Simulation summary

VSnSe4 in P2/m, +1.2% uniaxial strain along [001] by LDA -> net magnetic moment μ 0.09 μB/atom
BeSiN₂ in P6̄m2 by PET-OMAD-S (machine-learned potential) (remark: doubtful: it includes the strain energy of another functional's geometry) -> formation energy from the elements -0.23 eV/atom
LiAg2Ge in Fm-3m by LDA -> volume 15.2 Å³/atom; vs expt.: volume 15.82 Å³/atom (diffraction)
W₃AlC₂ in P6₃/mmc by LDA -> density of states within about 0.4 eV of the Fermi energy 0.653 states/eV per atom
CoPt₃Cu₂ in P3m1, -3% equibiaxial strain in (112̄0) by PBEsol (remark: doubtful) -> energy relative to the unstrained structure 32.06 meV atom⁻¹
K₂PdCl₄ in P4/mmm, -0.75% equibiaxial strain in (001) by PBEsol -> energy relative to the unstrained structure 0.449 meV atom⁻¹, average in-plane stress (tensile positive) -0.238 GPa
LaInSc₂O₆ in R3 by MACE-MPA-0 (machine-learned potential) -> K_0 123 GPa
NiAs-type MoN in P6₃/mmc, [11̄00]–[112̄0] shear strain: +4.5% by PBEsol -> mean NN distance 2.151 angstrom, minimum distance from N to its nearest neighbors 2.151 angstrom, maximum distance from N to its first-shell neighbors 2.163 angstrom
MoTaSe₄ in P6̄m2 by LDA -> density of states within about 0.2 eV of the Fermi energy 0.441 states/eV per atom
In₂PAs in P3m1, ε_[0001] = -0.5%, uniaxial by PBEsol -> volume 26.7 Å³/atom
L10 PtPd, -1.5% equibiaxial strain in (001) by vdW-DF-C09 (remark: without LO-TO splitting) -> ω_max(Γ) 210 cm⁻¹
rock-salt RbF in Fm3̄m by PBE+D3(BJ) -> volume 23.0 Å³/atom; vs expt.: volume 22.43 Å³/atom (diffraction)
InAl₂N₃ in P3m1, -4.5% biaxial strain in (0001), no Poisson relaxation by PBEsol (remark: doubtful) -> static ε_r 9.3
WZ InAs by HSE06 -> calculated E_gap 0.28 eV; vs expt.: InAs (wurtzite, P63mc): band gap 0.48 eV (nanostructure, 10 K, polarized photocurrent spectroscopy)
CsCl-type PdLi in Pm3̄m, +2% equibiaxial strain in (001) by r2SCAN (remark: without LO-TO splitting) -> ω_max(Γ) 378 cm⁻¹
Zr₃Si₃N₈ in P6̄, lattice parameters set to Ge₃Si₃N₈ values by HSE06@PBE (remark: doubtful: a control may not isolate what it is meant to, or may not be quite as described) -> calculated smallest direct gap 2.152 eV